LaRhAs in I41md
functional: vdW-DF2
volume: 24.5 Å³ per atom
experimental value: volume 21.84 Å³/atom (diffraction)

Ge₂PbPd₄Sn in P2₁, monoclinic, SL with (m, n) = (2, 2)
functional: PET-OMat-S (machine-learned potential)
volume: 18.7 Å³ per atom

AgNaTe in P4/nmm, tetragonal
functional: SevenNet-0 (machine-learned potential)
volume: 26.5 Å³ per atom

iridium (Ir)
functional: SevenNet-l3i5 (machine-learned potential)
volume: 14.6 Å³ per atom
experimental value: volume 14.15 Å³/atom (diffraction)

WSeS in P-3m1, 2 + 2 superlattice
functional: GFN1-xTB (tight binding)
volume: 17.9 Å³ per atom

ordered W₀.₅Mo₀.₅SeTe in P3m1, trigonal
functional: PBE+D3(BJ)
volume: 21.9 Å³ per atom

Mg3In3SiGe in Pm, 1 + 1 superlattice
functional: DFT-PBE
volume: 23.3 Å³ per atom

Ru2ZnSn in P4/mmm
functional: DFT-PBEsol
volume: 14.7 Å³ per atom